DFT results

BLYP predicts that SnAu2K2S4 in P-1, no. 2 has a ΔH_f of -0.81 eV atom⁻¹. DFT (LDA) gives α-MoSi2 in I4/mmm, no. 139 a volume per atom of 13.1 Å3/atom. As measured, it has a volume of 13.42 Å³/atom (diffraction). HSEsol predicts that GaCoFe2 in F-43m, no. 216 has a net spin moment of 1.78 μB/atom. Experiment gives GaCoFe2 (L2_1, Fm-3m) a saturation moment per atom of 1.27 μB. PBE0 gives NdPO4 in P21/c an elastic constant C33 of 185 GPa, an elastic constant C44 of 57.1 GPa and an elastic constant C66 of 54.4 GPa. vdW-DF-cx gives CoBr2 in P-3m1 a volume per atom of 23.1 Å3/atom. r²SCAN+D4 gives NiSO4·H2O in C2/c, no. 15 a spin contribution to the Ni magnetic moment of 1.69 Bohr magnetons. DFT (r2SCAN) gives NbNi3 in Pmmn a volume per atom of 12.0 Å3/atom. Experimentally, NbNi3 (Pmmn) has a volume of 12.44 Å³/atom (diffraction). r²SCAN0 predicts that CsCl-type CsBr in Pm-3m has a TO phonon frequency at Γ of 70.1 1/cm. In experiments on it, the zone-centre TO phonon is 73 cm⁻¹ (CsCl type, infrared reflectivity oscillator fit). AM05 gives pyrochlore AgSbO3 an a of 10.312 Å. In the lab, AgSbO3 (Fd-3m) shows a = 10.32 Å (pyrochlore type, X-ray powder diffraction). PBE0 gives 2D layered perovskite Cs3Sb2I9 (geometry from r2SCAN plus rVV10 nonlocal correlation) a calculated direct band gap of 2.47 eV. AM05 predicts that Cu3Au-type Pt3Cr has a ΔH_f of -0.23 eV atom⁻¹. optB86b-vdW gives MnFe2Si in Fm-3m, no. 225 an a of 5.557 Å. When it is measured, a = 5.59 Å (diffraction).